{"formula": "inverse perovskite Sc3InN", "experiment": "a = 4.45 Å (powder)", "xc": "PBE", "lattice constant a [Å]": 4.470, "density [g/cm³]": 4.904, "mean distance to the nearest neighbour [Å]": 2.420, "mean distance from N to its 6 nearest neighbours [Å]": 2.235}
{"formula": "NbOI2", "sg": "C2, No. 5", "experiment": "a = 15.113, b = 3.939, c = 7.528 Å (single crystal, 296 K, single-crystal X-ray diffraction, on the paper's own axes)", "xc": "r2SCAN+D3(BJ)", "lattice constant a [Å]": 15.40, "lattice constant b [Å]": 3.903, "lattice constant c [Å]": 7.530, "β of the conventional cell [°]": 105.4}
{"formula": "ZrGeO4", "sg": "Cmmm", "xc": "LDA", "lattice constant a [Å]": 6.492, "lattice constant b [Å]": 6.627, "lattice constant c [Å]": 3.041, "density [g/cm³]": 5.784, "mean distance to the nearest neighbour [Å]": 1.927, "mean distance from Ge to its 6 nearest neighbours [Å]": 1.922}
{"formula": "Ga2TeSe", "case": "two-dimensional crystal, +0.5% in-plane biaxial strain", "xc": "PBE", "lattice constant a [Å]": 4.000, "height between the outermost atoms [Å]": 4.904}